Computed values

Cr4Te5Se3 [R3] by r²SCAN+rVV10 → volume per atom 22.7 Å³/atom
InAgTe2 [R3m, rhombohedral] by r2SCAN → volume per atom 34.2 Å³/atom [experimental value: InAgTe2 (I-42d): volume = 33.02 Å³/atom (diffraction)]
LaNa2KI6 [R3, rhombohedral] by PET-MAD-S 1.6 (machine-learned potential) → GH 4.76 GPa, Hill-averaged Young's modulus 12.71 GPa, C11 18.20 GPa, C12 10.96 GPa, C13 9.45 GPa, C33 19.27 GPa
Zn2ScLa [P4/mmm, tetragonal] by PBEsol → directionally averaged resistivity–mean free path product 11.88 10⁻¹⁶ Ω m², in-plane ρλ product 9.982 10⁻¹⁶ Ω m², ρλ along the c-axis 19.15 10⁻¹⁶ Ω m², polycrystalline Poisson's ratio ν (Hill average) 0.308
K2Na2MgZn3P4 [Fmm2], +3% uniaxial strain along [100] by GAM → energy relative to the unstrained structure 3.722 meV/atom, uniaxial stress (tension positive) 1.754 GPa
AlCuMg [Imma, orthorhombic], 5 GPa by PBEsol → volume per atom 14.7 Å³/atom
ZrSe2Cl2 [P-1] by optB88-vdW (remark: doubtful: it includes the strain energy of another functional's geometry) → ΔEf -1.48 eV/atom
TiZnF6 [Fm-3m, cubic] by DD-r²SCANH → calculated E_gap 9.86 eV
CoAgNi4Ga2 [I4/mmm] by PBEsol+SOC → density of states within about 0.4 eV of the Fermi energy 0.997 states/eV per atom, maximum site-projected spin moment 1.442 μB, highest atom-resolved orbital moment mL in absolute value 0.143 μB
InSrCsI6 [P312, trigonal] by vdW-DF3-opt2 (remark: doubtful: it relaxed to a cell whose proportions differ from the given one's by over 8%) → volume per atom 49.6 Å³/atom
Au6PdIn [I4/mmm, tetragonal] by PBEsol → lowest zone-center optical phonon frequency (negative if imaginary) 49.44 cm⁻¹
MgCs2I2Cl2 [I4/mmm, tetragonal] by PBEsol → average electron effective mass 0.39 m_0
NbLu6O12 [R-3, rhombohedral] by MS-PBEl → calculated E_gap 0.00 eV
Al2GaP3 [I-4m2, tetragonal], +2% biaxial (001) strain at constant perpendicular cell length by GFN1-xTB (tight binding) → energy relative to the unstrained structure 8.107 meV/atom, avg. in-plane stress (+ = tension) 2.858 GPa
LaAgAs [P-6m2] by SevenNet-0 (machine-learned potential) → incompressibility 74 GPa
HgSb2S4 [C2/m, monoclinic] by DD-PBE0 → calculated E_gap 1.61 eV
Li3Cs2At5 [C2/m, monoclinic], ε_biax = +2.4% in the (100) plane by HSE06 → lowest zone-center optical phonon frequency (negative if imaginary) -46.98 cm⁻¹
Mo2SSe2Te [P3m1, trigonal] by HISS+SOC → calculated E_gap 0.00 eV
LuY3O6 [P3m1, trigonal] by DD-RSH-CAM → calculated E_gap 7.20 eV
Cd7Se6Te [R3m] by r2SCAN (remark: without LO-TO splitting) → highest optical phonon frequency at Γ 199 cm⁻¹
TlRhTiMg [F-43m, cubic] by PBEsol → lowest zone-center optical phonon frequency (negative if imaginary) 144.1 cm⁻¹, double refraction (ne − no) 0.000
InTe [P-6m2, hexagonal] by PET-OMAD-S+D3(BJ) (machine-learned potential) → volume per atom 32.7 Å³/atom [experimental value: InTe (Fm-3m): volume = 29.22 Å³/atom (diffraction)]
BaPdN [P42/mmc] by MS-B86bl → calculated E_gap 0.00 eV
BeCaSi2As4 [I-4, tetragonal] by PBEsol → C13 55.69 GPa, C33 64.47 GPa, C44 12.45 GPa, polycrystalline Poisson's ratio ν (Hill average) 0.438, isotropic aggregate VP 4.412 km/s, S-wave velocity of the polycrystalline material 1.462 km/s